Simulation summary

| crystal | symmetry | case | method | remark | result | observed |
|---|---|---|---|---|---|---|
| TiIr4In3 | I4/mmm | - | MACE-MPA-0 (machine-learned potential) | - | lowest optical phonon at the zone centre (negative if imaginary) 61.67 cm⁻¹ | - |
| Al4Cu3Ir | Cmmm | - | vdW-DF2 | doubtful: it includes the strain energy of another functional's geometry | formation energy -0.32 eV per atom | - |
| CB4Cl6O | R3m | P = 1 GPa | GW (G₀W₀@HSE06) | - | calculated band gap 7.03 eV | - |
| FeCdC2O6 | R-3 | ferromagnetic (10-10) planes stacked antiferromagnetically | HSE06 | - | largest spin moment on one atom 3.601 μB | - |
| tetragonal WBaO4 | - | (100) biaxial strain, ε = +1% | r²SCAN | - | energy relative to the unstrained cell 0.617 meV/atom; mean in-plane stress, positive in tension 0.750 GPa | - |
| Pt7Co | Fm-3m | - | r²SCAN | - | formation energy -0.09 eV per atom | - |
| SrGeF6 | Fm-3m | - | SCAN | - | mean electron effective mass 0.65 electron masses | - |
| Ga3Ti | Pm-3m | - | MACE-MPA-0 (machine-learned potential) | - | volume 15.7 Å³ per atom | Ga3Ti (I4/mmm): volume 15.75 Å³/atom (diffraction) |
| AuCu2Al | P4/mmm | on the lattice of PdCu2Al | MACE-MPA-0 (machine-learned potential) | - | bulk modulus 183 GPa | - |
| CdNi8 | I4/mmm | - | PBEsol | without LO-TO splitting | highest zone-center phonon frequency 279 cm⁻¹ | - |
| GaAlS2Se | Cmc21 | (010) biaxial strain, ε = +1.6% | PBEsol+D3(BJ) | - | mean electron effective mass 0.42 electron masses | - |
| CF4 | C2/c | - | HSE06+D3 | - | volume 13.4 Å³ per atom | volume 13.32 Å³/atom (diffraction) |
| CoPdSi | P4/nmm | - | MACE-MPA-0 (machine-learned potential) | - | formation energy -0.41 eV per atom | - |
| Cu3Ni2Co2 | Imm2 | -0.5% strain applied along the [001] axis | r²SCAN | - | net magnetic moment 0.71 μB per atom | - |
| SrCdCu2As2 | P-3m1 | - | rMS-RPBEl | - | volume 19.9 Å³ per atom | - |
| Li10SiP2Se12 | P42mc | -1% strain applied along the [100] axis | HSE06 | - | lattice constant c 13.29 Å; density 3.286 g/cm³; mean distance to the nearest neighbour 2.351 Å; shortest distance from P to its first shell of neighbours 2.188 Å; longest distance from P to its first shell of neighbours 2.217 Å; mean transverse strain 0.326 % | - |
| MnCa2I6 | P-31m | P = 0.5 GPa | rMGGAC | - | net magnetic moment 0.56 μB per atom | - |
| TiNiSi-type CoMnGe | - | - | PBEsol | - | volume 12.4 Å³ per atom | - |
| AuZrMg2 | I4/mmm | - | r²SCAN | - | density of states within about 0.2 eV of the Fermi level 0.371 states/eV per atom | - |
| AlAgO2 | Pna21 | uniaxial strain ∥ [010]: +1.5%, transverse dimensions constant | PBEsol | - | median energy of the optical transitions 6.884 eV; energy relative to the unstrained cell 1.432 meV/atom; uniaxial stress, positive in tension 2.613 GPa | - |
| CuCo2Ni | I-4m2 | - | LDA | - | calculated band gap 0.00 eV | - |
| Ba2MgSeO6 | Fm-3m | - | MACE-MPA-0 (machine-learned potential) | - | formation energy -2.16 eV per atom | - |
| Fe2YbO4 | R-3m | - | PBEsol | doubtful | density of states within about 0.2 eV of the Fermi level 1.331 states/eV per atom; spin polarisation near the Fermi level 14.47 % | - |
| 2H-ScCuO2 | P63/mmc | - | LDA (VWN) | - | calculated smallest direct gap 2.354 eV | ScCuO2 (3-layer polytype, R-3m): optical gap 3.88 eV (powder, UV-vis absorption spectra) |